{"compound": "TlCl", "space_group": "Cmcm, orthorhombic", "system": "lead dopant on a thallium site (PbTl), -0.5% equibiaxial strain parallel to (100), Pb doping level 8.33%", "method": "DFT (PBEsol)", "a [Å]": 4.211, "b-axis length [Å]": 11.82, "c lattice constant [Å]": 4.640, "average bond length at the dopant site (9 nearest neighbors) [Å]": 3.188, "relative change in volume per atom [%]": -0.073}
{"compound": "NiSi", "space_group": "Pmmn, orthorhombic", "observed": "a = 3.027 Å (powder XRD, on the paper's own axes)", "method": "DFT (PBEsol)", "a [Å]": 2.948, "b-axis length [Å]": 3.277, "c lattice constant [Å]": 4.676}
{"compound": "GaLuO3", "space_group": "Cm, monoclinic", "observed": "GaLuO3 (phase not stated): density 8.8 g/cm³", "method": "DFT (PBEsol)", "a [Å]": 12.39, "b-axis length [Å]": 3.165, "c lattice constant [Å]": 6.595, "density ρ [g/cm³]": 7.872, "average nearest-neighbor distance [Å]": 1.974, "β angle of the conventional unit cell [°]": 107.3}
{"compound": "Ge2SbBiTe5", "space_group": "P3m1, trigonal", "system": "arsenic dopant on a tellurium site (AsTe) (next to 3 Bi), x_As = 5%", "method": "rev-vdW-DF2", "a [Å]": 4.261, "c lattice constant [Å]": 17.21, "average bond length at the dopant site (3 nearest neighbors) [Å]": 2.837, "relative change in volume per atom [%]": -2.006}
{"compound": "InBi", "system": "(100) film, about 12 Å thick", "method": "DFT (PBEsol)", "a [Å]": 4.863, "b-axis length [Å]": 4.889, "average nearest-neighbor distance [Å]": 3.098, "thickness d from the bottommost to the topmost atom [Å]": 9.683}
{"compound": "Ag2PbSnSe4", "space_group": "C2, monoclinic", "method": "DFT (PBE)", "a [Å]": 8.837, "b-axis length [Å]": 12.87, "c lattice constant [Å]": 6.250, "density ρ [g/cm³]": 5.666, "average nearest-neighbor distance [Å]": 2.670, "average distance from Sn to its 4 nearest neighbors [Å]": 2.599}
{"compound": "In2Ga3Sb5", "space_group": "Cm, monoclinic", "method": "r2SCAN meta-GGA", "a [Å]": 7.721, "b-axis length [Å]": 4.462, "c lattice constant [Å]": 18.45}
{"compound": "Sn2SSe", "space_group": "R-3m, rhombohedral", "method": "DFT (PBEsol)", "a [Å]": 4.134, "c lattice constant [Å]": 40.45}
{"compound": "NaZnAs", "space_group": "P4/nmm", "observed": "a = 4.176 Å", "method": "r2SCAN meta-GGA", "a [Å]": 4.139, "c lattice constant [Å]": 7.030}
{"compound": "pyrophanite (MnTiO3)", "space_group": "R-3", "system": "V substituting for Ti, 1 in 8", "method": "DFT (PBEsol)", "a [Å]": 5.061, "c lattice constant [Å]": 14.08, "average bond length at the dopant site (6 nearest neighbors) [Å]": 1.960, "relative change in volume per atom [%]": -0.692}
{"compound": "MgCdSSe", "space_group": "R3m, rhombohedral", "method": "DFT (PBEsol)", "a [Å]": 4.157, "c lattice constant [Å]": 20.25, "density ρ [g/cm³]": 4.072, "average nearest-neighbor distance [Å]": 2.493, "minimum interatomic distance [Å]": 2.442}
{"compound": "In3Ga2AlSb6", "space_group": "P1", "system": "Sn substituting for In (site 1 of 3), 1 in 6", "method": "DFT (PBEsol)", "a [Å]": 4.506, "b-axis length [Å]": 7.772, "c lattice constant [Å]": 11.85, "average bond length at the dopant site (4 nearest neighbors) [Å]": 2.851, "relative change in volume per atom [%]": 1.052}
{"compound": "Sc2O3", "space_group": "C2/m", "system": "N substituting for O (4-fold site), 1 in 18", "method": "r2SCAN meta-GGA", "a [Å]": 11.85, "b-axis length [Å]": 3.157, "c lattice constant [Å]": 6.786, "average bond length at the dopant site (4 nearest neighbors) [Å]": 2.178, "relative change in volume per atom [%]": 0.653}
{"compound": "Mo3WS8", "space_group": "Imm2", "system": "Bi substituting for Mo (site 2 of 2), 1 in 6", "method": "rVV10", "a [Å]": 3.324, "b-axis length [Å]": 24.51, "c lattice constant [Å]": 5.759, "average bond length at the dopant site (6 nearest neighbors) [Å]": 2.658, "relative change in volume per atom [%]": 5.332}
{"compound": "AgAl4", "space_group": "P-6m2, hexagonal", "system": "lead dopant on a silver site (PbAg), x_Pb = 16.7%", "method": "DFT (PBEsol)", "a [Å]": 2.854, "c lattice constant [Å]": 24.19, "average bond length at the dopant site (12 nearest neighbors) [Å]": 3.181, "relative change in volume per atom [%]": 4.503}
{"compound": "HfSiO4", "space_group": "F-43m, cubic", "method": "DFT (PBE)", "a [Å]": 8.293}
{"compound": "Mo3CrN4", "space_group": "P-6m2, hexagonal", "system": "indium dopant on a molybdenum site (InMo) (site 2 of 2), 1/12 substitution", "method": "DFT (PBE)", "remark": "doubtful", "a [Å]": 2.831, "c lattice constant [Å]": 11.32, "average bond length at the dopant site (6 nearest neighbors) [Å]": 2.353, "relative change in volume per atom [%]": 2.220}
{"compound": "LaRu2P2", "space_group": "I4/mmm", "system": "Ag substituting for Ru, 25% Ag", "method": "r2SCAN meta-GGA", "a [Å]": 4.012, "c lattice constant [Å]": 11.43, "average bond length at the dopant site (4 nearest neighbors) [Å]": 2.468, "relative change in volume per atom [%]": 3.609}
{"compound": "KMgAs", "space_group": "P4/nmm, tetragonal", "observed": "a = 4.546, c = 7.716 Å", "method": "DFT (PBEsol)", "a [Å]": 4.525, "c lattice constant [Å]": 7.738, "density ρ [g/cm³]": 2.899, "average nearest-neighbor distance [Å]": 2.956, "average distance from As to its 4 nearest neighbors [Å]": 2.714}
{"compound": "InGa2SbAs2", "space_group": "P3m1", "system": "Zn substituting for Ga (next to 1 As and 3 Sb), 1 in 8", "method": "DFT-LDA", "a [Å]": 4.149, "c lattice constant [Å]": 10.32, "average bond length at the dopant site (4 nearest neighbors) [Å]": 2.506, "relative change in volume per atom [%]": -0.744}
{"compound": "In2PAs", "space_group": "P1", "system": "S substituting for P (site 3 of 3), 1 in 6", "method": "r2SCAN meta-GGA", "a [Å]": 4.286, "b-axis length [Å]": 7.378, "c lattice constant [Å]": 11.25, "average bond length at the dopant site (4 nearest neighbors) [Å]": 2.666, "relative change in volume per atom [%]": 1.496}
{"compound": "In2GaAlN4", "space_group": "I-4, tetragonal", "system": "tin dopant on an indium site (SnIn) (site 2 of 2), 1/8 substitution", "method": "DFT (PBEsol)", "a [Å]": 4.740, "c lattice constant [Å]": 9.311, "average bond length at the dopant site (4 nearest neighbors) [Å]": 2.120, "relative change in volume per atom [%]": 0.681}
{"compound": "Al3BN4", "space_group": "Cmc21", "method": "DFT (PBE)", "a [Å]": 6.030, "b-axis length [Å]": 10.42, "c lattice constant [Å]": 4.763}
{"compound": "PtPdSi", "space_group": "I-4m2, tetragonal", "method": "r2SCAN meta-GGA", "a [Å]": 4.056, "c lattice constant [Å]": 5.612}
{"compound": "TaVN2", "space_group": "P-6", "system": "Nb substituting for Ta (site 1 of 3), 16.7% Nb", "method": "r2SCAN meta-GGA", "a [Å]": 5.069, "c lattice constant [Å]": 5.662, "average bond length at the dopant site (6 nearest neighbors) [Å]": 2.166, "relative change in volume per atom [%]": -0.056}
{"compound": "Sc4InN5", "space_group": "R-3m, rhombohedral", "system": "zirconium dopant on a scandium site (ZrSc) (site 1 of 2), x_Zr = 25%", "method": "DFT (PBE)", "a [Å]": 3.238, "c lattice constant [Å]": 39.59, "average bond length at the dopant site (6 nearest neighbors) [Å]": 2.271, "relative change in volume per atom [%]": 1.259}
{"compound": "AgCuAl", "space_group": "Imm2", "system": "Cd substituting for Al, 11.1% Cd", "method": "DFT (PBEsol)", "a [Å]": 3.005, "b-axis length [Å]": 3.252, "c lattice constant [Å]": 8.816, "average bond length at the dopant site (14 nearest neighbors) [Å]": 2.857, "relative change in volume per atom [%]": 1.648}
{"compound": "Ba2ZrPbO6", "space_group": "Fm-3m, cubic", "system": "calcium dopant on a barium site (CaBa), 1/8 substitution", "method": "DFT (PBEsol)", "a [Å]": 8.428, "average bond length at the dopant site (12 nearest neighbors) [Å]": 2.942, "relative change in volume per atom [%]": -0.717}
{"compound": "D022 VAl3", "space_group": "I4/mmm, tetragonal", "system": "tantalum dopant on a vanadium site (Ta_V), x_Ta = 11.1%", "method": "r2SCAN meta-GGA", "a [Å]": 3.755, "c lattice constant [Å]": 8.276, "average bond length at the dopant site (12 nearest neighbors) [Å]": 2.776, "relative change in volume per atom [%]": 1.030}
{"compound": "TiO2", "space_group": "P3121, trigonal", "observed": "TiO2 (rutile, P42/mnm): density 4.24 g/cm³ (specific gravity)", "method": "DFT (PBEsol)", "a [Å]": 5.708, "c lattice constant [Å]": 6.269, "density ρ [g/cm³]": 2.249, "average nearest-neighbor distance [Å]": 1.807, "minimum interatomic distance [Å]": 1.807}
{"compound": "LaYAl2O6", "space_group": "R32, rhombohedral", "method": "DFT (PBEsol)", "a [Å]": 5.315, "c lattice constant [Å]": 12.87}
{"compound": "RhPtO4", "space_group": "P3m1", "system": "P substituting for O (site 2 of 4), 1 in 16", "method": "PBE+D3(BJ)", "a [Å]": 3.127, "c lattice constant [Å]": 8.598, "average bond length at the dopant site (3 nearest neighbors) [Å]": 2.268, "relative change in volume per atom [%]": 2.017}